Calculated properties

formula & symmetry & system & method & calculated bandgap [eV] & expt. \\
\hline
trigonal Ta$_{4}$CN & P31m & ε$_{biax}$ = +0.5% in the (0001) plane & DFT-PBEsol & 0.00 & - \\
trigonal ZnGeN$_{2}$ (zinc germanium nitride) & P3m1 & in the unit cell of ZnSiN$_{2}$ & HSE03 & 0.69 & unstrained ZnGeN2 (Pna21): band gap = 3.2 eV \\
B-niobium pentoxide & C2/c & - & DFT (LDA) & 2.56 & Nb2O5 (amorphous): band gap = 3.4 eV \\
cubic Cu$_{3}$AgBr$_{4}$ & P$\bar{4}$3m & ε$_{biax}$ = -2% in the (001) plane & GFN1-xTB (tight binding) & 2.09 & - \\
CsKHfF6 & P3m1 & +2.4% biaxial strain in the (0001) plane, other dimensions held & HSE06@PBE & 9.30 & - \\
tetragonal ZnAl$_{2}$Se$_{4}$ (zinc aluminum selenide) & I$\bar{4}$2m & - & DFT (LDA) & 1.82 & ZnAl2Se4 (I-4): band gap = 3.68 eV (single crystal, 10 K, direct, from A exciton series limit, E||c, excitonic reflection spectra) \\
tetragonal titanium hydride & - & ε$_{biax}$ = -1% in the (110) plane & DFT-PBEsol & 0.00 & unstrained TiH2 (Fm-3m): band gap = 0 eV (metallic, no gap) \\
tetragonal Fe$_{6}$CoPt$_{5}$ & P4/mmm & in the unit cell of Fe$_{6}$CoNi$_{5}$ & DFT-PBE & 0.00 & - \\
In4GaBi5 & R3m & +0.75% biaxial strain in the (0001) plane & PBE+D3(BJ) & 0.00 & - \\
triclinic H$_{2}$SeO$_{3}$ & P1 & - & PBE0@PBE & 6.79 & - \\
WSeTe & P63mc & -1.5% biaxial strain in the (0001) plane & PBE+D3(BJ) & 0.74 & - \\
orthorhombic Zr$_{2}$HfTiO$_{8}$ & Immm & ε$_{biax}$ = -0.8% in the (001) plane & DFT-PBEsol & 2.60 & - \\
orthorhombic ordered Si$_{1.5}$Ge$_{0.5}$C & Cmc2$_{1}$ & at p = 16 GPa & DFT-PBE & 0.00 & - \\
rhombohedral BaCdF$_{2}$Cl$_{2}$ & R$\bar{3}$m & - & HSE06@PBE & 5.34 & - \\
trigonal ordered In$_{0.25}$Ga$_{0.75}$S & P3m1 & - & HSE06@PBE & 2.09 & - \\
hexagonal Li$_{2}$SeO & P6$_{3}$mc & in the unit cell of Li$_{2}$SO & DFT-r2SCAN & 0.00 & - \\
cubic NaBaIn$_{3}$P$_{4}$ & P$\bar{4}$3m & - & DFT-PBE & 0.00 & - \\
trigonal W$_{3}$VS$_{6}$Se$_{2}$ & P3m1 & - & DFT-PBE & 0.00 & - \\
orthorhombic ordered Mg$_{0.75}$Hg$_{0.25}$O & Cmmm & ε$_{biax}$ = -1.5% in the (100) plane & HSE06@PBE & 2.22 & - \\
orthorhombic ordered LiCl$_{0.8}$Br$_{0.2}$ & Immm & ε$_{biax}$ = -1.2% in the (010) plane & HSE06@PBE & 6.92 & - \\
HfTiV2O8 & Pm & +2.4% biaxial strain in the (010) plane, other dimensions held & DFT-PBE & 0.17 & - \\
trigonal AlB$_{2}$PAs$_{2}$ & P3m1 & - & DFT-r2SCAN & 1.02 & - \\
cubic cesium lead bromide & Pm$\bar{3}$m & - & HSE06@PBE & 2.39 & - \\
hexagonal ordered WS$_{1.5}$Se$_{0.5}$ & P$\bar{6}$m2 & P$\bar{6}$m2 ordering, 20% unlike pairs & PBE+D3(BJ) & 0.53 & - \\